At the PBE level, YGaN₂ in Cm shows an atomic volume of 14.7 Å³/atom.
At the MACE-MPA-0 (machine-learned potential) level, MnTe in P6₃/mmc shows an atomic volume of 23.9 Å³/atom. Measurements on MnTe (Fm-3m) find a volume of 26.73 Å³/atom (diffraction).
At the SevenNet-0 (machine-learned potential) level, Ni2GeSi in P21/m (+2% uniaxial strain along [010]) shows an atomic volume of 12.9 Å³/atom.
According to PBEsol, Ga₂In₄N₃As₃ in Cm has an atomic volume of 19.4 Å³/atom.